According to r2SCAN, V<sub>Ge</sub><sup>0</sup> in Ge2 N4 Si1 (I-42d) (supercell of 28 atoms) has a net spin moment of the cell of 4 μB.
At the rSCAN level, Al substituting for Si (site 1 of 2) in Ge2Si (P3m1) (under +4.5% of biaxial strain in the (0001) plane ({111} on the underlying cubic axes), 1 in 8) (remark: doubtful: it includes the strain energy of another functional's geometry) shows a substitution energy of 0.2 eV.
At the PET-MAD-S 1.6 (machine-learned potential) level, C<sub>B</sub> in B2 Mo5 Si1 (Fmmm) (substituted fraction x = 1/8) shows a substitution energy of 1.7 eV.
According to rev-vdW-DF2, W<sub>Se</sub><sup>0</sup> in S3 Se1 W2 (P3m1) (supercell of 24 atoms) has a mean outward shift of the defect site's first shell of neighbours of -0.061 Å and a largest shift of a host atom of 0.066 Å.
According to PBEsol, V<sub>Cd</sub><sup>0</sup> in zinc blende cadmium(II) oxide (supercell of 32 atoms) (remark: doubtful: the moment doesn't fit the electron count, so bands are partly filled on this k-mesh) has a net spin moment of the cell of 1.767 μB and a largest spin moment on one atom of 0.212 μB.
According to PBEsol, the (010) surface of TiNbSi4 (Amm2) (3.5 Å film) has a density of states within about 0.2 eV of the Fermi level of 0.966 states/eV per atom.
At the PBEsol level, a (11-20) slab of Ga1 In1 N1 Sb1 (R3m) (film 7.7 angstroms in thickness) shows an electron affinity of 4.4 eV.
According to PBE, a (110) slab of Ge2 Mo1 Si2 W1 (P4mm) (film 9.3 angstroms in thickness) has a surface energy of 1.9 J/m2.
At the rVV10 level, Ga4 S1 Te3 (Cm) shows a hole mass (harmonic mean over directions) of 0.331 m_e, a shear modulus (Hill average) of 15.82 GPa, a Young's modulus (Hill average) of 39.68 GPa, a highest zone-centre vibration of the computed cell of 280.3 cm⁻¹ and a Poisson's ratio (Hill average) of 0.255.
According to PBEsol, Ge1 N8 Sn5 (Pm) has a volume of 16 Å³/atom.
According to PBEsol, a neutral Na-on-Rb antisite in RbNaH2O2 (Pm) (48-atom cell, from the pure elements) (remark: doubtful: it includes the strain energy of another functional's geometry) has a defect formation energy of 0.2 eV.
According to PBE, MoN (P63/mmc) has a volume of 10 Å³/atom. As measured, MoN (P63mc) has a volume of 10.01 Å³/atom (diffraction).
At the PBE+D3(BJ) level, a 2D form of Nb1 S6 Sn1 V1 (Cm) (thickness of 2 layers) shows a density of states within about 0.2 eV of the Fermi level of 0.404 states/eV per atom, a spin polarisation near the Fermi level of 19.86 % and a largest spin moment on one atom of 0.820 μB.
According to rVV10, Cd1 P1 Se3 (R-3) has an elastic constant C44 of 9.59 GPa and a Poisson's ratio (Hill average) of 0.282.
At the r2SCAN level, the (100) surface of Bi2NbVO8 (I-4m2) (3.7 Å film) shows a mean distance to the nearest neighbour of 1.855 Å, a distance between the film's outermost nuclei of 2.743 Å and a shortest distance between two atoms of 1.714 Å.
According to r2SCAN, Y<sub>Sc</sub> in magnesium scandium sulfide (I4<sub>1</sub>/amd) (substituted fraction x = 1/8) has a lattice constant a of 7.587 Å, a lattice constant c of 10.71 Å, a mean distance from the doped site to its 6 nearest neighbours of 2.707 Å and a change in volume per atom of 1.706 %.
At the PBEsol level, a (11-20) slab of silver tantalate (R-3c) (film 11.0 angstroms in thickness) shows a mean distance to the nearest neighbour of 1.987 Å, a distance between the film's outermost nuclei of 10.34 Å and a shortest distance between two atoms of 1.835 Å.
At the PBEsol level, a (010) slab of Hf1 N3 Nb1 Ti1 (Imm2) (film 4.4 angstroms in thickness) shows a surface energy of 1.6 J/m2.
At the LDA level, Bi<sub>Sn</sub> in Co4 Nb4 Pb1 Sn3 (P-43m) (substituted fraction x = 1/6) (remark: doubtful) shows a net spin moment of the cell of 0.000 μB and a largest spin moment on one atom of 0.000 μB.
According to r2SCAN, O substituting for N (next to 6 W) in Ta2W2CN3 (P3m1) (1 in 12) has a density of states within about 0.4 eV of the Fermi level of 0.230 states/eV per atom.
According to PBE, a 2D form of As1 Br1 Sb4 Te4 (remark: doubtful) has an electron affinity of 4.3 eV.
According to LDA, a (110)-oriented slab of Ni1 Pt1 (~8 Å thick ({100} of the parent cubic lattice)) has a net moment of 0.4 μB/atom.
At the r2SCAN level, V<sub>Te</sub><sup>0</sup> (next to 2 Bi and 1 Sb) in a sheet of Bi1 Sb1 Se1 Te2 (supercell size: 20 atoms, reference: pure elements) (remark: doubtful: it includes the strain energy of another functional's geometry) shows a defect formation energy of 1.6 eV.
At the LDA level, a 2D form of alpha-tin(II) selenide (1L) (remark: doubtful: the k-points may have missed a band edge, or a crossing of bands) shows an electron affinity of 3.7 eV. In experiments on SnSe (orthorhombic (GeS-type, Pnma)), the electron affinity is 4.03 eV ((100) face, photoemission plus optical absorption).
At the PBE level, Al7 Ga2 In1 P10 (Pm) shows a volume of 21 Å³/atom.
At the LAK level, V<sub>Ag</sub><sup>0</sup> (site 2 of 2) in elemental silver (C2/m) (supercell of 27 atoms) shows a density of states within about 0.4 eV of the Fermi level of 0.247 states/eV per atom.
According to HSE06@PBE, a (010) slab of Al1 As3 Ga1 In1 (Imm2) (film 6.2 angstroms in thickness) has a computed band gap of 0.8 eV.
At the PBEsol level, L10 FeNi (P4/mmm) shows a density of states within about 0.2 eV of the Fermi level of 0.626 states/eV per atom, a mean Fermi velocity of 4.536 10⁵ m/s, a spin polarisation near the Fermi level of -27.44 % and a largest spin moment on one atom of 2.528 μB. Measurements on Fe0.5Ni0.5 (alloy, Fm-3m) find an ordered moment of 2.6 μB (for Fe, neutron diffraction and magnetometry).
According to HSE03, a (110) slab of trilithium arsenide (Fm-3m) (film 10.8 angstroms in thickness) has a computed smallest direct gap of 1.438 eV.
According to PBE, the (001) surface of MoAl12 (Im-3) (7.6 Å film) has a surface energy of 1.1 J/m2.
According to PBE, a (010) slab of Hf1 Si2 Ti1 (Pmc2<sub>1</sub>) (film 15.3 angstroms in thickness) has a density of states within about 0.2 eV of the Fermi level of 0.605 states/eV per atom.
At the SCAN level, Cs3RbAs4O8 (Pm) (remark: doubtful: it includes the strain energy of another functional's geometry) shows an energy of formation of -1.7 eV/atom.